## VIr3 (space group I4/mmm)
HSE06 hybrid DFT results
cell volume per atom: 13.6 A^3/atom
expt.: VIr3 (Pm-3m): volume = 13.85 Å³/atom (diffraction)

## Pb2NiF6 (space group P-3m1), at the lattice parameters of Ba2NiF6
PBEsol+U results
remark: doubtful
electron band mass: 0.92 mₑ

## Cu2GeTe3 (space group Fdd2)
r2SCAN meta-GGA results
cell volume per atom: 26.8 A^3/atom

## LaGaH6 (space group R-3m)
HSE06 hybrid DFT results
calculated min. direct gap: 2.363 eV
C11: 152.8 GPa
C12: 32.38 GPa
C13: 27.11 GPa
C33: 93.80 GPa
C44: 1.92 GPa

## Nb2Co3Ir (space group R-3m)
RPA@r²SCAN results
formation enthalpy: -0.21 eV atom⁻¹

## CoN (space group Fm-3m)
HSE12s results
maximum local spin moment: 0.000 Bohr magnetons

## Mn4AgAl5 (space group P4/mmm)
PBEsol+DMFT results
maximum long-time d-shell magnetic moment in the paramagnetic phase: 2.258 Bohr magnetons
largest instantaneous d-electron local moment: 2.756 Bohr magnetons

## FeCoPt (space group P63/mmc), external pressure of 3 GPa
DFT (PBEsol) results
unit-cell parameter a: 4.065 Å
lattice constant c: 5.157 Å
ρ: 13.94 g cm⁻³
mean NN distance: 2.424 Å
shortest Fe–neighbor distance in the first coordination shell: 2.347 Å
maximum first-shell Fe–neighbour separation r_max: 2.678 Å

## CO2 (space group R-3c), at 2 GPa
PET-OMAD-S+D3(BJ) (machine-learned potential) results
cell volume per atom: 12.3 A^3/atom
expt.: CO2 (Pa-3) at ambient pressure: volume = 14.82 Å³/atom (150 K, diffraction)

## Au4AgGa (space group Cmmm)
r2SCAN meta-GGA results
cell volume per atom: 17.2 A^3/atom

## Mn2Mo3Pt2Ni3 (space group P4/mmm), +2% biaxial strain in the (110) plane
BEEF-vdW results
magnetic moment: 0.79 μB per atom

## WRu3NiSi5 (space group P4mm)
MACE-MPA-0 (machine-learned potential) results
shear modulus (VRH average): 73.68 GPa
Young's modulus (Voigt–Reuss–Hill average): 202.1 GPa
C11: 368.4 GPa
C12: 198.7 GPa
C13: 197.8 GPa
C33: 442.5 GPa